Computed values

NaYbS₂ [R3̄m, no. 166]; vdW-DF-cx; calculated band gap 0.00 eV; vs lab value: optical gap 2.7 eV (roughly, at an unstated temperature, by optical absorption)
double perovskite Cs2NaFeCl6 [Fm-3m]; HSEsol (remark: the highest polar mode's); TO phonon at Γ 262 cm⁻¹
Cs₂ZnSn₃Se₈ [P2₁2₁2₁, no. 19]; PBEsol; lattice constant a 7.772 Å; lattice constant b 12.517 Å; lattice constant c 18.439 Å; vs lab value: a = 7.815, b = 12.653, c = 18.375 Å (293 K, diffraction, on the paper's own axes)
Re₃B [Cmcm, no. 63]; revTPSS; formation energy -0.24 eV per atom
Ni2ZrAl [Fm-3m]; rev-vdW-DF2; magnetic moment 0.00 μB per atom
spinel iron chromium sulfide [Fd3̄m, no. 227]; r2SCANh; formation energy -1.04 eV per atom; vs lab value: formation enthalpy -488.4 kJ/mol (powder, 298.15 K, solid-state galvanic cell EMF)
orthorhombic Ba2SiO4 [Pnma], on the r2SCAN structure; QSGW with the vertex; calculated band gap 8.77 eV
otavite (CdCO3) [R-3c]; BEEF-vdW; formation energy -1.37 eV per atom; vs lab value: formation enthalpy -750.6 kJ/mol
Nd₃Ni₁₃B₂ [P6/mmm, no. 191]; B3LYP (remark: 4f moments left out); magnetic moment 0.12 μB per atom; vs lab value: Nd3Ni13B2 (phase not stated): saturation moment per atom 0.381 μB (4.2 K, at 9 T)
uranium tetraboride (UB₄) [P4/mbm, no. 127]; MS2 (remark: in its own antiferromagnetic order); magnetic moment 0.00 μB per atom
CsCl-type ammonium chloride [P4̄3m, no. 215]; r2SCAN+rVV10; lattice constant a 3.798 Å
Y₃Sc₂Al₃O₁₂ garnet; HSE06+D3; formation energy -3.65 eV per atom
Mg2Si [Fm-3m]; PBE0; highest phonon at Γ with LO-TO splitting 358 cm⁻¹; LO phonon at Γ 358 cm⁻¹; vs lab value: zone-centre LO phonon 350 cm⁻¹ (300 K, free-carrier Drude term subtracted, dispersive Fourier reflection spectroscopy)
rock-salt lanthanum monosulfide; PBEsol; lattice constant a 5.804 Å; vs lab value: a = 5.852 Å (fcc)
bismuth-I; RPBE, Reuss's bound, as under hydrostatic pressure; bulk modulus 15 GPa; vs lab value: bulk modulus 31.5 GPa (I)
hedenbergite (CaFeSi₂O₆); HSE06; elastic constant C33 258 GPa; elastic constant C44 66.7 GPa; elastic constant C66 22.0 GPa